NbP2 (space group C2/m) by PET-MAD-S 1.6 (machine-learned potential) -> atomic volume 16.1 A^3/atom
SiSe2 (space group P-3m1) by rev-vdW-DF2 -> atomic volume 21.6 A^3/atom; vs observed: SiSe2 (Ibam): volume 28.28 Å³/atom (diffraction)
tetragonal Ir2Mo2Si3Ge (space group P4mm) by HSE06 -> atomic volume 13.6 A^3/atom
NaLiV2Se3S (space group C2/m) by HSE06 -> atomic volume 16.9 A^3/atom
monoclinic Ag2P2S7 (space group C2/m) by PBEsol -> atomic volume 21.8 A^3/atom
orthorhombic BaCuPb2 intermetallic (space group Cmcm) by HSE06 -> atomic volume 29.9 A^3/atom
monoclinic scandium tantalum carbide Sc2TaC2 (space group C2/c) by PET-MAD-S 1.6 (machine-learned potential) -> atomic volume 14.7 A^3/atom
Ta3W2Ni (space group Cmmm) by PBEsol -> atomic volume 15.8 A^3/atom
tetragonal AlSb2GaN4 (space group I-4) by PET-OMat-S (machine-learned potential) -> atomic volume 14.8 A^3/atom
tetragonal Ti2Rh2Co2ZnAl (space group P-4m2) by r2SCAN -> atomic volume 13.0 A^3/atom
monoclinic indium aluminum nitride In4AlN5 (space group Cm), -0.5% equibiaxial strain in (001) by PBEsol -> atomic volume 14.3 A^3/atom
orthorhombic NbMoCu3Al3 intermetallic (space group Pmm2) by PBEsol -> atomic volume 14.1 A^3/atom
monoclinic TiPtS2Te2 (space group P2/m) by LDA (remark: doubtful: it relaxed to a cell whose proportions differ from the given one's by over 8%) -> atomic volume 20.8 A^3/atom
Ta5VIrSb (space group Pmm2) by PBEsol -> atomic volume 16.9 A^3/atom
cubic Cr6IrRh intermetallic (space group Pm-3), -2% equibiaxial strain in (001) by PET-OMat-S (machine-learned potential) -> atomic volume 12.2 A^3/atom
tetragonal TiW2Mn intermetallic (space group P4/nmm) by SevenNet-l3i5 (machine-learned potential) -> atomic volume 14.9 A^3/atom
tetragonal lanthanum iron iridium silicide LaFeIrSi2 (space group I-4m2) by r2SCAN -> atomic volume 17.0 A^3/atom
MgAg2SnSe4 (space group I-42m), -0.75% biaxial strain in the (110) plane by HSE06 -> atomic volume 27.4 A^3/atom
orthorhombic Zr4InBi intermetallic (space group Cmmm), +2% equibiaxial strain in (100) by PBEsol -> atomic volume 22.9 A^3/atom
cubic zinc lead telluride Zn3PbTe4 (space group Pm-3m) by PBEsol -> atomic volume 25.5 A^3/atom
Ba2TiRuO6 (space group P4/mmm), P4/mmm order with 67% unlike pairs by PBEsol -> atomic volume 12.4 A^3/atom
tetragonal AuCd4 intermetallic (space group I4/mmm) by HSE06 (remark: doubtful: it relaxed to a cell whose proportions differ from the given one's by over 8%) -> atomic volume 21.0 A^3/atom
orthorhombic Fe3Ir3Co8 intermetallic (space group Cmmm), -3% [010] uniaxial strain by r2SCAN (remark: doubtful) -> atomic volume 11.9 A^3/atom
tetragonal barium scandium oxide Ba3Sc2O7 (space group I4/mmm) by PBEsol -> atomic volume 15.4 A^3/atom